carbon (space group No. 166) by LDA -> atomic volume 8.8 Å3/atom [experimental value: C (Fd-3m): volume 5.67 Å³/atom (diffraction)]
TiWGe2Si2 (space group C2), (100) surface, 8.3 Å film by MACE-MPA-0 (machine-learned potential) -> surface energy γ 1.50 J/m^2
AsLiSe₂ (space group No. 12), Liᵢ⁰, 32-atom supercell, referenced to the pure elements by PET-OMAD-S (machine-learned potential) -> E_f -1.11 eV
As₆In₁₀PSb₃ (space group No. 1) by PBEsol -> In₅P₂As₃–In₅Sb₂As₃ mixing energy (C2 endmembers as reference) 5.725 meV/atom
KYC4 (space group C2/m), (010) surface, 9.7 Å film by HSEsol -> CBM depth below vacuum 2.77 eV
rutile tin(IV) oxide, (001) slab, 8.0 Å thin film by PBEsol+D3(BJ) -> CBM depth below vacuum 5.86 eV [experimental value: SnO2 (P42/mnm): electron affinity 4.8 eV]
cadmium dichloride (space group No. 58), (001) slab, 3.9 Å thin film by r²SCAN -> IP 8.23 eV
Ge₅Si (space group No. 8), Liᵢ⁰, in-plane biaxial strain of +1.5%, (11-20) orientation (pseudocubic {110}), 24-atom simulation cell by PBE -> maximum change in position of a host atom 0.092 Å